Compound & Space group & System & Theory & Remark & Work function φ [eV] & expt. \\
\hline
(100)-oriented intermetallic Co2Pd surface & Immm, No. 71 & 6.5 Å thin film & DFT-PBEsol & - & 4.5 & - \\
intermetallic PtAl & - & thin film exposing the (110) face, slab thickness of about 13 Å & PBE+rVV10L & - & 4.8 & - \\
iridium germanide (IrGe) & Pnma, No. 62 & (010) surface, 7.1 Å thin film & WC & - & 4.8 & - \\
yttrium iron silicide (YFe2Si2) & I4/mmm, No. 139 & (100) surface, 9.8 Å thin film & DFT-PBE & doubtful & 4.3 & - \\
iron antimonide (FeSb) & P63/mmc, No. 194 & (11-20) surface, 8.0 Å thin film & DFT-PBEsol & - & 4.3 & - \\
MnNiO2 & P4/mmm & (110) surface, 4.4 Å film & DFT-PBE & not the ground state & 4.0 & - \\
La3Pb7 & Cmmm & (010) surface, 13.0 Å film & DFT-r2SCAN & - & 3.2 & - \\
hafnium silicide (HfSi) & - & thin film exposing the (100) face, thickness ~14 Å, Sc replacing the outermost Hf atoms & DFT-HSE06 & doubtful: this k-mesh is coarse for a metal & 2.2 & - \\
Pb3SiC2 & - & neutral Si-on-Pb antisite (Si_Pb) (next to 1 Si) in a sheet, supercell size: 24 atoms & DFT-PBEsol & doubtful & 4.6 & - \\
(010)-oriented intermetallic Hf2Nb3 surface & Fmmm, No. 69 & 9.8 Å thin film & DFT-PBE & - & 4.3 & - \\
SnMoS2Se2 & Cm & sheet, 2 layers & DFT-r2SCAN & - & 5.7 & - \\
tungsten rhenium selenide (WReSe4) & Cm, No. 8 & 2D sheet, 1-layer slab & optB88-vdW & - & 4.5 & - \\
(100)-oriented intermetallic Sr2Bi surface & I4/mmm, No. 139 & 7.5 Å thin film & PBE+D3 & - & 2.6 & - \\
Ru & - & (0001) film, about 9 Å thick, with Pd for the outermost Ru & DFT-r2SCAN & - & 5.1 & - \\
(111)-oriented Nb surface & Im-3m, No. 229 & 5.6 Å thin film & rev-vdW-DF2 & - & 3.8 & work function 4.36 eV (bcc, single crystal, (111) face) \\
(100)-oriented intermetallic Ni2GaBi surface & Pmn21, No. 31 & 6.1 Å thin film & DFT (LDA) & - & 4.7 & - \\
indium gallium oxide (InGaO2) & P3m1, No. 156 & 2D sheet, 2-layer stack & DFT (LDA) & doubtful & 4.7 & - \\
AlCu & - & (11-20) film, about 10 Å thick & LDA+SOC & - & 4.3 & - \\
titanium tantalum silicide (TiTaSi4) & Amm2, No. 38 & (010) surface, 5.3 Å thin film & DFT-PBEsol & - & 4.7 & - \\
TaNbP2 & Imm2 & (100) surface, 5.0 Å film & DFT-PBE & - & 4.6 & - \\
hafnium zirconium vanadium nitride (HfZrVN3) & P3m1, No. 156 & (11-20) surface, 9.5 Å thin film & DFT-r2SCAN & doubtful & 3.2 & - \\
Sn2S2TeSe & - & 2D sheet & DFT-PBEsol & doubtful & 4.9 & - \\
(010)-oriented cubic PdSe2 surface & - & 9.4 Å thin film & DFT-PBE & - & 4.9 & PdSe2 (puckered pentagonal layered, Pbca): work function 4.88 eV (film, 20 layers, Kelvin probe force microscopy) \\
(100)-oriented intermetallic PdAg2 surface & C2/m, No. 12 & 6.9 Å thin film & DFT-PBEsol & - & 4.9 & - \\
(100)-oriented intermetallic Ti3TaNi2Al6 surface & P2/m, No. 10 & 20.2 Å thin film & DFT-PBE & - & 4.7 & - \\
(100)-oriented SnSiO4 surface & C2, No. 5 & 5.0 Å thin film & DFT-PBE & - & 7.1 & - \\
tungsten ruthenium oxide (WRuO4) & Cmmm, No. 65 & (100) surface, 13.5 Å thin film & RPBE & - & 5.5 & - \\
lutetium nitride (LuN) & - & thin film exposing the (001) face, thickness ~10 Å, Ti replacing the outermost Lu atoms & DFT-PBEsol & - & 3.2 & - \\
hafnium molybdenum nitride (HfMoN2) & P-6m2, No. 187 & (11-20) surface, 8.9 Å thin film & vdW-DF-C09 & - & 3.8 & - \\
In & - & (001) film, about 7 Å thick, with Sb for the outermost In & DFT-r2SCAN & - & 4.7 & - \\
(11-20)-oriented Ge3C surface & R3m, No. 160 & 5.5 Å thin film & DFT-PBEsol & - & 4.7 & - \\
platinum nickel silicide (PtNiSi2) & Pmc21, No. 26 & (010) surface, 17.6 Å thin film & DFT-PBE & - & 4.7 & - \\